First-principles data

| Compound | Symmetry | Case | Method | Remark | Top optical phonon [cm⁻¹] | observed |
|---|---|---|---|---|---|---|
| Al4PAs2Sb | R3m | at 1.5 GPa | r2SCAN | without LO-TO splitting | 442 | - |
| TaVMoRu | P4mm | +1.5% biaxial strain in the (100) plane, other dimensions held | HSE06 | without LO-TO splitting | 320 | - |
| copper(II) oxide (CuO) | #131 | -2.4% axial strain in the [100] direction | LDA | without LO-TO splitting | 552 | unstrained CuO (monoclinic tenorite, C2/c): highest zone-centre phonon = 633.5 cm⁻¹ (powder, in situ Raman) |
| 4H-SiC | P63mc | +3% shear strain between [0001] and [1-100] | HSE06 | without LO-TO splitting | 942 | unstrained SiC (3-layer polytype, F-43m): highest zone-centre phonon = 795 cm⁻¹ (Raman) |
| indium monotelluride (InTe) | #225 | (111)-plane biaxial strain: -2.4% | PBEsol | without LO-TO splitting | 96 | - |
| ordered BaIn0.5Al1.5 | #8 | - | PET-OMat-S (machine-learned potential) | without LO-TO splitting | 246 | - |
| ScSbO3 | #160 | - | PET-OMat-S (machine-learned potential) | without LO-TO splitting | 639 | - |
| Nb6WPt | #139 | - | r2SCAN | without LO-TO splitting | 243 | - |
| Y3PdZn2 | #164 | - | HSE06 | without LO-TO splitting | 170 | - |
| Sc2GeTe | #194 | - | HISS | without LO-TO splitting | 285 | - |
| K2NiF4-type Ca2SiO4 | I4/mmm | +2% biaxial strain in the (100) plane | rev-vdW-DF2 | without LO-TO splitting | 782 | - |
| elpasolite cesium lithium yttrium chloride | - | - | PBEsol | without LO-TO splitting | 281 | - |
| InCrO2 | #166 | (11-20)-plane biaxial strain: +0.5% | HSE06 | without LO-TO splitting | 625 | - |
| Bi2OSe2 | #12 | - | HSE06+D3(BJ) | without LO-TO splitting | 557 | - |
| SrLaZn2Si2 | #164 | - | MACE-MPA-0 (machine-learned potential) | without LO-TO splitting | 266 | - |
| CaFe2Si2 | #139 | +2% axial strain in the [100] direction | HSE06 | doubtful; without LO-TO splitting | 368 | - |
| W2MoRu | Fm-3m | on the lattice of Nb2MoRu | r2SCAN | without LO-TO splitting | 204 | - |
| BaCu2B2 | #139 | - | PBEsol | without LO-TO splitting | 534 | - |
| SrSnP2O8 | C2/m | - | SevenNet-l3i5 (machine-learned potential) | without LO-TO splitting | 1138 | - |
| LuZr3 | P4/mmm | - | r2SCAN | without LO-TO splitting | 171 | - |
| RbMgAgTe2 | #119 | +1% axial strain in the [001] direction | PBEsol | without LO-TO splitting | 254 | - |
| ordered ZnS0.6Te0.4 | #5 | +1.5% axial strain in the [010] direction | PBEsol | without LO-TO splitting | 311 | - |
| VCo | #221 | - | optB86b-vdW | without LO-TO splitting | 199 | - |
| AgF | P63/mmc | +2.4% biaxial strain in the (0001) plane | HSE06 | doubtful: it relaxed to a cell whose proportions differ from the given one's by over 8%; without LO-TO splitting | 312 | - |
| ordered Si0.4375Ge0.5625 | #156 | - | PBEsol | without LO-TO splitting | 477 | - |
| Mg2AuZn3 | #166 | - | r2SCAN | without LO-TO splitting | 278 | - |
| CsMg4P3 | #123 | - | r2SCAN | without LO-TO splitting | 367 | - |
| K2H6GeO6 | R-3 | - | PBEsol | without LO-TO splitting | 3280 | - |
| MgHfAg4 | #65 | at p = 3 GPa | HSE06 | without LO-TO splitting | 239 | - |
| SrCaPtCu | #216 | - | PBEsol | without LO-TO splitting | 184 | - |
| ordered SnS0.2Se0.4Te0.4 | #160 | - | r2SCAN | without LO-TO splitting | 197 | - |
| O | P42/mnm | at 3 GPa | LDA | without LO-TO splitting | 1605 | - |